Ba3PdSb2 (Pnma, #62) was studied in r²SCAN+rVV10, where its calculated least direct gap equals 0.46 eV and its calculated band gap with spin-orbit coupling equals 0.41 eV. BaPtCm2O5 (P4/mbm, #127) was studied in r²SCAN, where its electrons per atom (filled shells, Cm 5f) equals 7.1, its band centre from the valence band top (filled shells, Cm 5f) equals -1.38 eV, its electrons per atom (filled shells, O 2p) equals 4.9 and its band centre from the valence band top (filled shells, O 2p) equals -3.12 eV. Within r²SCAN, Zn3Ga7 (C2/m, #12) is found to have a permittivity at 633 nm (ε1) of -59 and a permittivity at 633 nm (ε2) of 19. Within HSE, RbNdGeS4 (P2_1/m, #11) (remark: 4f levels left out) is found to have a calculated least direct gap of 3.30 eV. Within r²SCAN, Fr2PbF8 (C2/m, #12) is found to have a hole mass (at 28° from the normal to the ab plane) of 6.2 m_e, a hole mass (along b) of 9.1 m_e and a hole mass (at 8° from [10−1]) of 47 m_e. ZnInBr3 (P1, #1) was studied in r²SCAN+rVV10, where its distance to the next valence band equals 0.19 eV. Within r²SCAN, V5Pd4Pt (P4/mmm) is found to have a bulk modulus of 171 GPa. Within HSE, ZnV2O6 (C2/c, #15) is found to have a calculated band gap of 3.62 eV. In the lab, ZnV2O6 (C2/m) shows a band gap of 2.09 eV (powder, diffuse reflectance).